Compound	Space group	Case	Theory	Remark	Result	experiment
ordered ZnTe₀.₇₅Se₀.₂₅	P4̄3m	-	LDA	-	V/N 26 Å³/atom	-
Cs₂KAg₃C₆	C2/m	-	PBEsol	doubtful: it relaxed to a cell whose proportions differ from the given one's by over 8%	polycrystalline longitudinal sound velocity 3.534 km s⁻¹; S-wave velocity of the polycrystalline material 1.895 km s⁻¹; θ_D from elastic constants 208.5 K	-
Au4Ca4BiSb3	P-43m	-	PET-MAD-S 1.6 (machine-learned potential)	-	S-wave velocity of the polycrystalline material 1.939 km s⁻¹; θ_D from elastic constants 216.3 K	-
Rb₃SeO₄F	P4̄3m	-	HSE06	-	calculated E_g 6.0 eV	-
Mg₄MnRu₃Al₄	Immm	-	PBEsol	-	density ρ 4.282 g/cm^3; average nearest-neighbor distance 2.562 Å; lattice parameter a 5.696 Å; unit-cell parameter b 8.230 Å; cell length c 9.320 Å; average distance between Ru and its 10 nearest neighbours 2.656 Å	-
ε-Ti₂N	P4₂/mnm	-	r2SCAN	-	V/N 12 Å³/atom	volume 12.37 Å³/atom (diffraction)
PbSiO₃	Pm3̄m	-1.5% isotropic strain within the (001) plane	PBEsol	doubtful: two programs disagree under PBEsol	ε_s 171	-
Ca₂AuN	R3̄m	-	mTASK	doubtful	hole effective mass (harmonic mean over directions) 2.774 mₑ	-
Sc₃S	Cmcm	-	PET-OMAD-S (machine-learned potential)	without LO-TO splitting	highest Γ-point phonon frequency 295 cm⁻¹	-
Ba₂MgO₃	Immm	-	PBEsol+D3(BJ)	without LO-TO splitting	highest Γ-point phonon frequency 430 cm⁻¹	-
CsLiS	P6̄m2	-	PBEsol	-	density ρ 3.585 g/cm^3; average nearest-neighbor distance 2.807 Å; lattice parameter a 4.220 Å; cell length c 5.162 Å; mean bond length between the S site and its 3 nearest neighbours 2.436 Å	-
VPtGe	P2₁/m	+1.5% isotropic strain within the (100) plane	r2SCAN	-	longest V–neighbour distance in the first coordination sphere 3.000 Å; perpendicular strain ε_⊥ along the (100) normal -1.678 %	-
Be3MgSeTe3	R3m	-	GFN1-xTB (tight binding)	-	arithmetic mean of the Voigt and Reuss shear moduli 44.03 GPa; modulus of elasticity (Hill average) 111.9 GPa; stiffness matrix element C11 143.3 GPa; stiffness matrix element C12 44.16 GPa; stiffness matrix element C13 44.84 GPa; stiffness matrix element C33 184.2 GPa	-
HfTiGeSi₃	C2	-	optB88-vdW	-	calculated E_g 0.0 eV	-
InGaZnO₄	R3m	under uniaxial strain of -1.5% in the [11̄00] direction	r2SCAN	-	energy difference ΔE with respect to the unstrained lattice 1.365 meV per atom; axial stress under uniaxial loading (tensile positive) -2.473 GPa	-
Mg₄GeTe₃S₂	Cm	using the Mg₄GeSe₃S₂ cell parameters	PBEsol	without LO-TO splitting	highest Γ-point phonon frequency 355 cm⁻¹	-
R-Nb₂O₅	-	-	r2SCAN	-	ε_s 22	Nb2O5 (amorphous): static permittivity 40
VTiSiGe3	C2	-	PBEsol+DMFT	-	max. long-lived d moment (PM state) 0.231 Bohr magnetons; largest unscreened (instantaneous) d-shell local moment 1.896 Bohr magnetons; quasiparticle mass enhancement 1.202	-
YGaSe₃	R3m	-	rev-vdW-DF2	-	lowest ω_opt(Γ) (< 0 if imaginary) 40.03 cm⁻¹	-
GaPOS3	P1	-2.4% uniaxial strain along [001]	HSE06	-	calculated lowest direct bandgap 4.239 eV	-
Cs₂MoF₅	P4/mmm	+0.75% isotropic strain within the (001) plane	HSE06	not the ground state	lowest ω_opt(Γ) (< 0 if imaginary) 36.07 cm⁻¹	-
ZrNi4Cu	F-43m	-	LDA	-	ΔH_f -0.4 eV per atom	-
Na₃Cu₂AuC₆	C2/m	-	PBEsol	-	S-wave velocity of the polycrystalline material 2.528 km s⁻¹; θ_D from elastic constants 324.9 K	-
Ba₂LaTaO₆	C2/m	under biaxial strain of -3% in the (001) plane, other dimensions fixed	r2SCAN+D3(BJ)	-	energy difference ΔE with respect to the unstrained lattice 27.68 meV per atom; average in-plane stress (tensile positive) -9.795 GPa	-